Simulation summary

Crystal	Symmetry	Case	Method	Remark	Result	experiment
Pd5Bi	Cmme	-	WC	-	N(E) within ~0.4 eV of E_F 0.828 states/eV per atom	-
Ga2 In2 N5 Sc1	Imm2, #44	-	PET-OMAD-S (machine-learned potential)	-	Voigt–Reuss–Hill shear modulus 58.60 GPa; Young's modulus (Voigt–Reuss–Hill average) 155.5 GPa; polycrystalline Poisson's ratio ν (Hill average) 0.327; polycrystalline longitudinal sound velocity 6.188 km/s; transverse acoustic velocity v_T in polycrystalline form 3.139 km/s; Debye temperature Θ_D from the average sound velocity 439.7 K	-
Al1 H6 Li1 Rb2	Fm-3m, #225	-	HSE06	-	computed E_g 3.29 eV	-
Co2 Sn1 Ti1	P4/mmm, #123	(001) biaxial strain, ε = -1%	r2SCAN	-	N(E) within ~0.2 eV of E_F 0.199 states/eV per atom; ⟨v_F⟩ 5.601 10⁵ m/s; degree of spin polarisation around E_F 79.59 %; max. atomic spin moment m_s 1.274 μB; E_strain 2.593 meV atom⁻¹; avg. in-plane stress (+ = tension) -2.959 GPa	unstrained Co2 Sn1 Ti1 (Fm-3m): ordered moment 1.03 μB (for Co, Moment per Co)
TaMoReSe6	Cm	+0.75% shear strain between [001] and [010]	rev-vdW-DF2	-	E_strain 0.143 meV atom⁻¹; shearing stress 0.302 GPa	-
S1 Sb2 Se1 Te1	C2/m, #12	-	PET-OMat-S+D3(BJ) (machine-learned potential)	-	lowest Γ-point phonon frequency excluding acoustic modes (imaginary reported as negative) 43.00 cm-1	-
Rb2PbSe2O8	R-3m	-	HSE06	-	computed E_g 5.24 eV	-
GeSi5	P2/c	+3% biaxial strain in the (001) plane	PBEsol	-	V/N 21.1 Å^3/atom	-
Mg1 S1 Se1 Zn1	P6_3mc, #186	-	vdW-DF-C09	-	E_f -1.09 eV per atom	-
LiYTi2O6	R3	+0.5% uniaxial strain along [11-20]	HSE06	doubtful	conduction-band effective mass 2.32 m_0	-
Cu3 Ni1 Pt2	Pmmm, #47	-	LDA	-	N(E) within ~0.2 eV of E_F 0.883 states/eV per atom; degree of spin polarisation around E_F -24.54 %; max. atomic spin moment m_s 0.508 μB	-
Br3 Co1 K1	P6_3/mmc, #194	alternating spin-up and spin-down (0001) planes	r2SCAN	-	unit-cell parameter a 7.291 Å; lattice parameter c 6.192 Å; calculated density 3.934 g/cm^3; ⟨d_NN⟩ 2.787 Å	-
Bi1 Pb2 Pd8	C2/m, #12	-	optB88-vdW	-	N(E) within ~0.4 eV of E_F 0.517 states/eV per atom	-
C4 F2 O2 Tl1	P-1, #2	-	PBEsol	-	conduction-band effective mass 1.40 m_0	-
As1 Bi1 Cs3 Na2 Rb1	P3m1, #156	-	PBEsol	-	computed direct band gap 0.164 eV	-
Br6 Nb1 Rb2	Fm-3m, #225	-	PBEsol	-	V/N 31.6 Å^3/atom	-
chalcopyrite MgSiAs2	I-42d, #122	(100) biaxial strain, ε = -3%	HLE17	-	strong-absorption edge at α = 10 × 10⁴ cm⁻¹ 2.657 eV; reflectance at 589 nm 28.83 %; real refractive index (589 nm) 3.319; extinction coefficient k at 589 nm 0.026; real refractive index (193 nm) 1.755; extinction coefficient k at 193 nm 2.376	-
Hf1 Mo4 O16 Zr1	C2, #5	(001) biaxial strain, ε = -1%	GW (G₀W₀@r2SCAN)	-	computed E_g 4.57 eV	-
AgCuTeO4	I-4	-	r2SCAN	-	calculated density 5.735 g/cm^3; ⟨d_NN⟩ 1.968 Å; unit-cell parameter a 5.945 Å	-
Cd3 S1 Te2	P3m1, #156	-	GAM	-	K_0 33 GPa	-
C3H6N6O5	P2_1/c, #14	-	rVV10	doubtful	hole conductivity effective mass (directional harmonic mean) 7.826 m_0	-
Al3 O7 V1	R3m, #160	-	HSE06	-	computed E_g 5.01 eV	-
Ir6 Pt1	C2/m, #12	-	MACE-MPA-0 (machine-learned potential)	-	E_f 0.03 eV per atom	-
O4 Ru1 W1	I4_1md, #109	-	vdW-DF-cx	doubtful: it includes the strain energy of another functional's geometry	E_f -1.73 eV per atom	-
TaW6Al	P4/mmm	-	PBEsol	-	computed E_g 0.00 eV	-
Cd8 Mg1	I4/mmm, #139	-	PET-OMAD-S (machine-learned potential)	-	elastic constant C11 64.93 GPa; elastic constant C12 69.36 GPa; elastic constant C13 44.51 GPa; elastic constant C33 86.73 GPa; elastic constant C44 -0.14 GPa	-
Ge1 Mn3	I4/mmm, #139	-	vdW-DF-cx	doubtful: it includes the strain energy of another functional's geometry	E_f -0.15 eV per atom	-
RbKBrI	P4/mmm	-	PET-OMat-S+D3(BJ) (machine-learned potential)	without LO-TO splitting	highest phonon wavenumber at q = 0 (without LO–TO splitting) 117 cm-1	-
Se4 Te2 V3	Cm, #8	-	r2SCAN+D3(BJ)	-	minimum first-shell coordination distance d_min of Te 2.548 Å; maximum distance from Te to its first-shell neighbors 2.760 Å	-
H-type La2Si2O7	P-1, #2	-1.6% strain applied along the [010] axis	PBEsol	without LO-TO splitting	highest phonon wavenumber at q = 0 (without LO–TO splitting) 1010 cm-1	-
Ge3 O12 Si1 Zn4	Cm, #8	-	HSE06	-	minimum first-shell coordination distance d_min of Zn 1.950 Å; maximum distance from Zn to its first-shell neighbors 1.980 Å	-
FeCuSi	P63/mmc	-	r2SCAN	not the ground state; doubtful; without LO-TO splitting	highest phonon wavenumber at q = 0 (without LO–TO splitting) 349 cm-1	-